formula  space group  case  theory  remark  result  measured
trigonal LiNaS2  P3m1, no. 156  +1% isotropic strain within the (0001) plane  PBEsol+D3  -  mean electron mass 0.57 m_e  -
tetragonal ZrRuSr2O6  P4/mmm, no. 123  at 8 GPa  PBE  -  net moment 0.2 μB/atom  -
trigonal Zn3CdS2Se2  P3m1, no. 156  -  HSE06  -  calculated band gap 2.3 eV  -
hcp copper  -  -  PBEsol  without LO-TO splitting  top optical phonon 256 cm-1  -
rutile titanium dioxide  P42/mnm, no. 136  -  rev-vdW-DF2  -  volume 11 Å³/atom  volume 10.38 Å³/atom (diffraction)
tetragonal hafnium germanate  I41/a, no. 88  -  GLLB-SC  doubtful  hole mass (harmonic mean over directions) 1.775 m_e  -
rhombohedral CdPbSSe  R3m, no. 160  -2% strain applied along the [0001] axis  PBEsol  -  mean transverse strain 0.699 %  -
InAlGa2N3P  Pm  -3% biaxial strain in the (001) plane  RPBE  -  volume 14 Å³/atom  -
orthorhombic Ti2PbCaO5S  Amm2, no. 38  -  HSEsol  -  calculated smallest direct gap 2.948 eV  -
monoclinic In2SiGeO7  Cm, no. 8  -1.6% strain applied along the [001] axis  MACE-MPA-0 (machine-learned potential)  -  volume 13 Å³/atom  -
trigonal Al3P2As  P3m1, no. 156  -1.2% strain applied along the [0001] axis  HSE06@PBE  -  calculated band gap 2.1 eV  -
tetragonal Al4NiAg2Co  I4mm, no. 107  -  r2SCAN+rVV10  -  calculated band gap 0.0 eV  -
trigonal Ge2SbAlS5  P3m1, no. 156  at 1 GPa  HSEsol  -  calculated smallest direct gap 0.908 eV  -
rhombohedral Cu3AgO2  R-3m, no. 166  at 16 GPa  vdW-DF-cx  -  volume 12 Å³/atom  -
trigonal Ga3InSe3S  P3m1, no. 156  +2% isotropic strain within the (0001) plane  HSE06@PBE  -  calculated band gap 0.9 eV  -
trigonal Mo4SSeTe6  P3m1, no. 156  +0.75% strain applied along the [11-20] axis  rev-vdW-DF2  -  lattice constant a 3.461 Å; lattice constant c 27.37 Å; density 7.341 g/cm³; mean distance to the nearest neighbour 2.650 Å; shortest distance from Se to its first shell of neighbours 2.565 Å; longest distance from Se to its first shell of neighbours 2.571 Å  -
monoclinic SnSiGe2  Cm, no. 8  -1% strain applied along the [100] axis  PBE  -  volume 26 Å³/atom  -
trigonal Ga3InTe4  P3m1, no. 156  -  LDA  -  density of states within about 0.2 eV of the Fermi level 0.021 states/eV per atom  -
orthorhombic SnMo3S8  Pmm2, no. 25  +2.4% isotropic strain within the (010) plane  PBE+D3(BJ)  -  energy relative to the unstrained cell 13.45 meV/atom; mean in-plane stress, positive in tension 4.842 GPa  -
HfZrMo2C4  C2/m  -2.4% biaxial strain in the (001) plane  PBEsol  -  calculated band gap 0.0 eV  -
In4TeSe2S  P3m1  -  r2SCAN+D3(BJ)  -  volume 30 Å³/atom  -
trigonal MoCrTaC3  P3m1, no. 156  -1% isotropic strain within the (0001) plane  MACE-MPA-0 (machine-learned potential)  -  energy relative to the unstrained cell 3.528 meV/atom; mean in-plane stress, positive in tension -5.722 GPa  -
tetragonal Al2CuRh  P4/mmm, no. 123  -  PET-OMat-S (machine-learned potential)  -  shear modulus (Hill average) 54.13 GPa; Young's modulus (Hill average) 144.6 GPa; elastic constant C11 177.8 GPa; elastic constant C12 128.1 GPa; elastic constant C13 133.2 GPa; elastic constant C33 176.5 GPa  -
cubic Co4AlLiSe8  F-43m, no. 216  -  RPBE+U  -  volume 20 Å³/atom  -
cubic Al2RhOs  Fm-3m, no. 225  -  PBEsol  -  bulk modulus 230 GPa  -
Dion–Jacobson layered perovskite Nb2LaCsO7  -  -2% strain applied along the [100] axis  RPBE  -  mean electron mass 0.51 m_e  -
trigonal ReMo2S5Se  P3m1, no. 156  +5.4% shear, axes [1-100] and [0001]  PBE+D3(BJ)  -  mean distance to the nearest neighbour 2.405 Å; shortest distance from Se to its first shell of neighbours 2.515 Å; longest distance from Se to its first shell of neighbours 2.525 Å  -
tetragonal Zr3HfO8  P-4m2, no. 115  lattice fixed to that of HfTi3O8  LDA  -  calculated smallest direct gap 3.975 eV  -
trigonal InBN2  P3m1, no. 156  -  PBEsol  -  calculated smallest direct gap 0.796 eV  -
rhombohedral Zn3Be2S3Se2  R3m, no. 160  -2.25% isotropic strain within the (0001) plane  AM05  -  calculated band gap 2.1 eV  -
hcp Nb  P63/mmc  -  MACE-MPA-0 (machine-learned potential)  -  volume 19 Å³/atom  Nb (Im-3m): volume 18.07 Å³/atom (diffraction)
orthorhombic AlInSc2N4  Cmmm, no. 65  -2% strain applied along the [100] axis  PBE  -  lattice constant a 6.202 Å; lattice constant b 9.060 Å; lattice constant c 3.148 Å; density 5.403 g/cm³; mean distance to the nearest neighbour 2.176 Å; shortest distance from In to its first shell of neighbours 2.320 Å  -